Computed values

Q: What does DFT (PBE) give for S (P3₁21) (remark: doubtful: it relaxed to a cell whose proportions differ from the given one's by over 8%; without LO-TO splitting)?
A: The highest optical phonon frequency at Γ is 486 1/cm.
As measured, S (Fddd) has a highest zone-centre phonon of 476.8 cm⁻¹ (vibrational spectroscopy below 20 K).

Q: What does PBE+D3(BJ) give for PtSnS₂Se₂ (Pm) (remark: without LO-TO splitting)?
A: The highest optical phonon frequency at Γ is 307 1/cm.

Q: What does PET-OMAD-S (machine-learned potential) give for Ga₂CS (P3m1) (+2% biaxial strain in the (0001) plane) (remark: without LO-TO splitting)?
A: The highest optical phonon frequency at Γ is 617 1/cm.

Task: estimate the PET-OMAD-S (machine-learned potential) result for InLuN₂ (P4/mmm) (remark: without LO-TO splitting).
Answer: highest optical phonon frequency at Γ 493 1/cm

Q: What does DFT-LDA give for tetragonal TcTlO₄ (remark: without LO-TO splitting)?
A: The highest optical phonon frequency at Γ is 912 1/cm.

Task: estimate the SevenNet-l3i5 (machine-learned potential) result for SnZrPb₂O₆ (R3m) (remark: without LO-TO splitting).
Answer: highest optical phonon frequency at Γ 734 1/cm

Task: estimate the rigid-ion Morse (force field) result for akimotoite (MgSiO₃) (R-3) (-1.5% biaxial strain in the (0001) plane) (remark: without LO-TO splitting).
Answer: highest optical phonon frequency at Γ 932 1/cm
When unstrained MgSiO3 (R-3) is measured, the highest zone-centre phonon is 802 cm⁻¹ (powder, 293 K, Raman spectroscopy).

Task: estimate the PET-OMat-S (machine-learned potential) result for stannite ZnCu₂GeTe₄ (+3% uniaxial strain along [001], other dimensions held) (remark: without LO-TO splitting).
Answer: highest optical phonon frequency at Γ 205 1/cm

Q: What does PET-OMat-S (machine-learned potential) give for IrCu (P-6m2) (+2.25% biaxial strain in the (0001) plane, other dimensions held) (remark: without LO-TO splitting)?
A: The highest optical phonon frequency at Γ is 223 1/cm.

Q: What does DFT (PBEsol) give for ZrHf (P-6m2) (remark: without LO-TO splitting)?
A: The highest optical phonon frequency at Γ is 128 1/cm.

Task: estimate the DFT (PBE) result for Al₂NiNb (I-4m2) (-1.5% biaxial strain in the (001) plane) (remark: without LO-TO splitting).
Answer: highest optical phonon frequency at Γ 381 1/cm

Q: What does DFT (PBEsol) give for Al₂NiRu (P4/mmm) (-3% biaxial strain in the (001) plane, other dimensions held) (remark: without LO-TO splitting)?
A: The highest optical phonon frequency at Γ is 405 1/cm.

Task: estimate the SevenNet-0 (machine-learned potential) result for antifluorite Rb₂Se (Fm-3m) (remark: without LO-TO splitting).
Answer: highest optical phonon frequency at Γ 76 1/cm

Task: estimate the DFT (PBE) result for B6P (R-3m) (at 1.5 GPa) (remark: without LO-TO splitting).
Answer: highest optical phonon frequency at Γ 1052 1/cm

Task: estimate the SevenNet-l3i5 (machine-learned potential) result for AlScN₂ (P4/mmm) (remark: without LO-TO splitting).
Answer: highest optical phonon frequency at Γ 598 1/cm

Q: What does MACE-MPA-0 (machine-learned potential) give for NbOS (Pmn2₁) (remark: without LO-TO splitting)?
A: The highest optical phonon frequency at Γ is 385 1/cm.

Task: estimate the DFT (PBE) result for CuAgS (Cmcm) (remark: without LO-TO splitting).
Answer: highest optical phonon frequency at Γ 304 1/cm

Task: estimate the MACE-MPA-0 (machine-learned potential) result for AlAuCdSe₄ (R3m) (remark: without LO-TO splitting).
Answer: highest optical phonon frequency at Γ 378 1/cm

Q: What does Stillinger-Weber (force field) give for HgCdS₂ (P3m1) (-2.4% biaxial strain in the (10-10) plane) (remark: without LO-TO splitting)?
A: The highest optical phonon frequency at Γ is 380 1/cm.

Q: What does PBE+D3(BJ) give for MoWSe₄ (Pmma) (+3% biaxial strain in the (100) plane, other dimensions held) (remark: without LO-TO splitting)?
A: The highest optical phonon frequency at Γ is 328 1/cm.

Q: What does PET-MAD-S 1.6 (machine-learned potential) give for CuAu-ordered Ga₂SbAs (+2.25% shear strain between [110] and [001]) (remark: without LO-TO splitting)?
A: The highest optical phonon frequency at Γ is 247 1/cm.

Q: What does DFT (PBEsol) give for AlCoRuNb (P4mm) (-2.4% biaxial strain in the (001) plane, other dimensions held) (remark: without LO-TO splitting)?
A: The highest optical phonon frequency at Γ is 398 1/cm.

Q: What does PET-MAD-S 1.6 (machine-learned potential) give for GaInP₂ (P3m1) (-2.4% biaxial strain in the (0001) plane) (remark: without LO-TO splitting)?
A: The highest optical phonon frequency at Γ is 364 1/cm.
Experimentally, unstrained GaInP2 (alloy, F-43m) has a highest zone-centre phonon of 372 cm⁻¹ (infrared transmission).

Q: What does DFT (PBEsol) give for A-type Sc₂O₃ (remark: without LO-TO splitting)?
A: The highest optical phonon frequency at Γ is 558 1/cm.
When Sc2O3 (Ia-3) is measured, the highest zone-centre phonon is 669 cm⁻¹ (powder, Raman).

Q: What does PBE+D3(BJ) give for trigonal In₂S₃ (P-3m1) (remark: without LO-TO splitting)?
A: The highest optical phonon frequency at Γ is 291 1/cm.
In the lab, In2S3 (tetragonal defect spinel, I41/amd) shows a highest zone-centre phonon of 367 cm⁻¹ (Raman scattering).

Task: estimate the DFT (PBE) result for Mo₂Ti (P-3m1) (remark: without LO-TO splitting).
Answer: highest optical phonon frequency at Γ 248 1/cm

Q: What does optB88-vdW give for wurtzite InN (P63mc) (remark: without LO-TO splitting)?
A: The highest optical phonon frequency at Γ is 543 1/cm.
In the lab, InN (F-43m) shows a highest zone-centre phonon of 457 cm⁻¹ (film, Raman scattering).

Q: What does DFT (PBEsol) give for Si₂CGe (P3m1) (-3.6% uniaxial strain along [0001], other dimensions held) (remark: without LO-TO splitting)?
A: The highest optical phonon frequency at Γ is 759 1/cm.

Q: What does PET-OMat-S (machine-learned potential) give for Pb3Ge3WO12 (R3) (remark: without LO-TO splitting)?
A: The highest optical phonon frequency at Γ is 828 1/cm.

Q: What does PET-OMat-S (machine-learned potential) give for TiSiO₄ (Cmmm) (remark: without LO-TO splitting)?
A: The highest optical phonon frequency at Γ is 830 1/cm.

Task: estimate the r2SCAN meta-GGA result for orthorhombic MgSiN₂ (remark: without LO-TO splitting).
Answer: highest optical phonon frequency at Γ 968 1/cm
Experiment gives it a highest zone-centre phonon of 1026 cm⁻¹ (wurtzite-derived orthorhombic, powder, Raman).

Task: estimate the GFN1-xTB (tight binding) result for Ga₂InP₃ (P3m1) (-3.6% biaxial strain in the (11-20) plane) (remark: without LO-TO splitting).
Answer: highest optical phonon frequency at Γ 392 1/cm